[HSE06@PBE] ordered Al0.5Ga0.5P0.5As0.5 (space group #26), at 0.5 GPa: calculated minimum direct energy gap = 2.024 eV
[EAM (force field)] CoPt2Cu2 (space group R3m): bulk modulus K = 177 GPa
[DFT (PBE)] rutile tin dioxide (space group #136): calculated VBM–CBM gap = 0.8 eV; vs measured: band gap 3.7 eV (rutile)
[DFT (PBE)] Hf2ZrNbO8 (space group C222): ΔHf = -3.2 eV/atom
[revPBE] HfSn2STe4Se, nanosheet (remark: doubtful: it includes the strain energy of another functional's geometry): ΔHf = -0.4 eV/atom
[DFT (PBEsol)] Ni5Cu3Al4 intermetallic (space group #156): mass density = 7.088 g/cc, mean nearest-neighbour distance = 2.433 angstrom, lattice parameter a = 4.013 angstrom, lattice constant c = 9.944 angstrom, average distance from the Al site to its 14 nearest neighbors = 2.638 angstrom
[AM05] CaZn2Pb2 (space group P4/nmm), on the lattice of CaZn2Ge2: electronic density of states near the Fermi level (within about 0.2 eV) = 0.193 states/eV per atom
[GFN1-xTB (tight binding)] ordered W0.25Mo0.75S0.75Se1.25 (space group #156), -1.5% biaxial strain in the (0001) plane (remark: doubtful: it relaxed to a cell whose proportions differ from the given one's by over 8%): electron effective mass m* = 1.03 m_0
[optB88-vdW] ordered Sc0.25In0.25Al0.5N (space group #82), -3% biaxial strain in the (001) plane: ΔE vs. the undeformed cell = 14.08 meV/atom, mean biaxial stress (tension positive) = -6.080 GPa
[DFT (PBE)] YSc2N3 (space group Cmcm): shear modulus (VRH average) = 134.8 GPa, Young's modulus E in the Hill approximation = 323.4 GPa, Poisson's ratio (Hill) = 0.199, longitudinal sound speed in the polycrystalline material = 8.619 km s⁻¹, shear sound speed (polycrystalline) = 5.282 km s⁻¹, Debye temperature ΘD from the average sound velocity = 745.1 K
[PET-OMat-S (machine-learned potential)] L10 PtPd, -0.75% biaxial strain in the (001) plane: wavenumber of the lowest-lying optical phonon at the Brillouin zone centre (negative if imaginary) = 134.2 cm-1
[HSE06 hybrid DFT] strontium ruthenium niobium oxide Sr2RuNbO6 (space group #123): net magnetization = 0.1 Bohr magnetons per atom
[GFN1-xTB (tight binding)] titanium molybdenum sulfide TiMoS5 (space group #31), at 2 GPa: electronic density of states near the Fermi level (within about 0.4 eV) = 0.785 states/eV per atom
[r2SCAN meta-GGA] ordered Hf0.25Zr0.75C (space group #123), +1% biaxial strain in the (001) plane: electronic density of states near the Fermi level (within about 0.2 eV) = 0.127 states/eV per atom
[PBE0] scandium gallium aluminum nitride ScGaAlN3 (space group #156): calculated VBM–CBM gap = 3.3 eV
[r2SCAN meta-GGA] Si3GeSn2 (space group #44), +1.6% uniaxial strain along [001]: lattice parameter a = 4.081 angstrom, b = 4.110 angstrom, lattice constant c = 17.98 angstrom, mass density = 4.342 g/cc, mean nearest-neighbour distance = 2.486 angstrom, shortest Ge–X distance (X in the first shell) = 2.449 angstrom
[LAK] phenacite-type germanium nitride: electron effective mass m* = 0.26 m_0
[PET-OMat-S+D3(BJ) (machine-learned potential)] WMoS3Te (space group P3m1), +2% biaxial strain in the (0001) plane: ΔE vs. the undeformed cell = 10.78 meV/atom, mean biaxial stress (tension positive) = 4.468 GPa
[DFT (PBE)] lanthanum scandium titanium oxide La2ScTiO6 (space group #123), at 4.5 GPa: lattice parameter a = 5.630 angstrom, lattice constant c = 3.987 angstrom, mass density = 6.132 g/cc, mean nearest-neighbour distance = 2.133 angstrom, shortest O–X distance (X in the first shell) = 1.943 angstrom, d_max from O to its first coordination shell = 2.037 angstrom
[DFT-LDA] ordered W0.25Mo0.75SSe (space group #156), +2.4% biaxial strain in the (0001) plane: calculated minimum direct energy gap = 1.074 eV
[DFT (PBE)] Tl2PBr (space group #123): ΔHf = -0.1 eV/atom
[DFT (PBEsol)] iron cobalt nickel germanide FeCo3Ni3Ge (space group #99), -2.4% uniaxial strain along [100]: average volume per atom = 11 Å³/atom
[DFT (PBEsol)] vanadium molybdenum carbide VMo3C2 (space group #7), +1% biaxial strain in the (001) plane: average volume per atom = 12 Å³/atom
[r2SCAN meta-GGA] rock-salt hafnium nitride: average volume per atom = 11 Å³/atom; vs measured: volume 11.53 Å³/atom (diffraction)
[PBEsol+D3(BJ)] In2Ga2AlP5 (space group C222) (remark: doubtful: it includes the strain energy of another functional's geometry): relative energy vs. Imm2 ordering = 0.419 meV/atom
[DFT (PBE)] ordered Sc0.75In0.25N (space group #12), at 4.5 GPa (remark: without LO-TO splitting): highest phonon wavenumber at q = 0 (without LO–TO splitting) = 613 cm-1
[DFT (PBE)] EuAg5 intermetallic (space group #191), +1% biaxial strain in the (0001) plane: lattice parameter a = 5.728 angstrom, lattice constant c = 4.656 angstrom, mass density = 8.678 g/cc, mean nearest-neighbour distance = 2.931 angstrom, shortest Eu–X distance (X in the first shell) = 3.307 angstrom, d_max from Eu to its first coordination shell = 3.691 angstrom; vs measured: unstrained EuAg5 (CaCu5 type, P6/mmm): a = 5.62, c = 4.644 Å (powder)
[HSE06 hybrid DFT] manganese iron chloride MnFeCl4, nanosheet: largest atomic spin magnetic moment = 4.454 Bohr magnetons
[optB88-vdW] ordered WSe0.5Te1.5 (space group #164), P-3m1 order with 5% unlike pairs (remark: doubtful: it includes the strain energy of another functional's geometry): ΔHf = -0.1 eV/atom
[DFT (PBE)] tantalum aluminum nitride TaAlN2 (space group #164): mass density = 10.02 g/cc, mean nearest-neighbour distance = 2.097 angstrom, lattice parameter a = 2.898 angstrom, lattice constant c = 5.376 angstrom, average distance from the Al site to its 6 nearest neighbors = 2.043 angstrom
[MACE-MPA-0+D3(BJ) (machine-learned potential)] ordered HgSe0.5Te0.5 (space group #115): average volume per atom = 33 Å³/atom
[DFT (PBEsol)] rock-salt cesium fluoride: calculated VBM–CBM gap = 5.3 eV; vs measured: band gap 9.8 eV (NaCl structure)